CaCuF6 (R-3, #148), +1.6% biaxial strain in the (0001) plane
functional: SevenNet-l3i5 (machine-learned potential)
mean atomic volume: 14 Å3/atom

InGa3P3Sb (P3m1, #156), at 2 GPa
functional: r²SCAN+rVV10+SOC
mean atomic volume: 23 Å3/atom

CdZn7Se2Te6 (Pmm2, #25), -1.6% biaxial strain in the (010) plane
functional: Stillinger-Weber (force field)
mean atomic volume: 27 Å3/atom

La2AgCu (Amm2)
functional: MACE-MPA-0 (machine-learned potential)
mean atomic volume: 27 Å3/atom

Cs2LiTlCl6 (Fm-3m)
functional: AM05
mean atomic volume: 29 Å3/atom

anti-CdI2-type Ta2C
functional: PET-OMAD-S (machine-learned potential)
mean atomic volume: 14 Å3/atom
measured: volume = 13.77 Å³/atom (293 K, diffraction)

Ti2TaW5 (C2/m), +3% biaxial strain in the (001) plane
functional: PET-OMAD-S (machine-learned potential)
mean atomic volume: 16 Å3/atom

Cu2HgGeTe2SSe (Cm, #8), -1.2% uniaxial strain along [001]
functional: r²SCAN
mean atomic volume: 25 Å3/atom

cristobalite-type AlPO4 (I-4, #82), +1.5% uniaxial strain along [100]
functional: GAM
mean atomic volume: 16 Å3/atom
measured: unstrained AlPO4 (P3121): volume = 12.89 Å³/atom (diffraction)

YCu2GeP (I4mm, #107)
functional: PET-OMat-S (machine-learned potential)
mean atomic volume: 16 Å3/atom

Mg2CdO3 (P-3m1, #164)
functional: LDA
mean atomic volume: 10 Å3/atom

TiSiO4 (Cmmm, #65)
functional: rigid-ion Morse (force field)
mean atomic volume: 9 Å3/atom